Formula; Space group; System; Method; Remark; Result; experiment
ordered Ga0.25Al0.75N; Pm, No. 6; -; r2SCAN with independent particles and HSE06's gap, at long wavelengths; -; "IPA birefringence Δn(0) in the static limit 0.033; static refractive index in the independent-particle approximation 2.05"; -
BaAs3; C2/m, No. 12; -; DFT-r2SCAN; -; enthalpy of formation -0.78 eV/atom; -
Pd20Te7; R-3; (3-2-12) surface; DFT-r2SCAN; -; surface energy 0.88 J/m²; -
ordered CdGe0.5Si0.5P2; I-4, No. 82; gap: HSE06, wavelength: 193, period: 100, width: 30, height: 150; an index that was given by hand; with an index that was given by hand; "WGP ER (λ = 193 nm) 18.1 dB; transmission of the wire grid at 193 nm 33 %; film RI at 193 nm 1.38; film extinction coefficient at 193 nm 2.53"; -
Hf2CoIn; C2/m, No. 12; -; DFT-r2SCAN; -; enthalpy of formation -0.29 eV/atom; -
RbBa2Bi2O7; I4mm, No. 107; -; G₀W₀@r2SCAN; -; "Fermi-level band narrowing in r2SCAN-based single-shot GW -8 %; r2SCAN+G0W0 occupied QP bandwidth 6.93 eV; quasiparticle renormalization factor Z at EF from G₀W₀ on top of r²SCAN 0.634"; -
Ba3SrNb2O9; P63/m, No. 176; -; DFT-r2SCAN; -; "modulus of elasticity in shear 39 GPa; tensile modulus 102 GPa"; -
Zr2V2C3; C2/m, No. 12; -; r2SCAN with the coupling to phonons; -; electronic heat capacity coefficient γel (r2SCAN functional) 10.20 mJ/(mol K²); -
BiZrO4; P-1, No. 2; -; r2SCAN's bands fitted to HSE06's (with spin-orbit coupling); -; electronic band gap used (HSE06 hybrid functional, spin-orbit effects included) 2.26 eV; -
PbTi2SnO6; Amm2, No. 38; -; DFT-r2SCAN; -; enthalpy of formation -2.51 eV/atom; -
MgS; F-43m; -; PBEsol, with the gap widened to HSE06's; -; "electronic part of the relative permittivity after widening the bandgap to that of HSE06 3.7; total (electronic + ionic) dielectric constant with the gap shifted to that of HSE06 6.3"; -
Ag2CuRuO4; P2/m, No. 10; u: 8.5, double counting: following, kelvin: 600; r2SCAN+DMFT at 600 K with U = 8.5 eV, paramagnetic; -; "largest persistent on-site moment along one axis in the paramagnetic DMFT solution 1.71 μB; largest DMFT instantaneous local moment m_inst along the spin quantisation axis 2.05 μB"; -
HgCd3Se4; P-43m; -; phonons at Γ and the response to a field (r2SCAN+rVV10); -; "static dielectric constant used in AMSET 13.2; effective polar optical phonon energy 16 meV"; -
ordered Hg0.25Cd0.75S; P-43m, No. 215; -; ensemble Monte Carlo (on r2SCAN's valleys corrected by HSE06); -; "drop in electron drift velocity from its peak to its value at twice the peak field 28 %; peak electron drift velocity 1.98 10⁷ cm/s; field required for 90% of maximum electron velocity 39 kV/cm; MC-simulated electron mobility μn along the applied field 560 cm²/(V s); threshold field Eth for peak electron velocity 51 kV/cm; electron ⟨E⟩ at 100 kV/cm 1.075 eV"; -
alpha-zirconium monosilicide; Pnma, No. 62; -; DFT-r2SCAN; -; cell volume per atom 17.7 Å³ per atom; volume = 17.41 Å³/atom (diffraction)
NaCaBeSi2O6F; P212121, No. 19; -; DFT-r2SCAN; -; net magnetic moment μ 0.00 μB/atom; -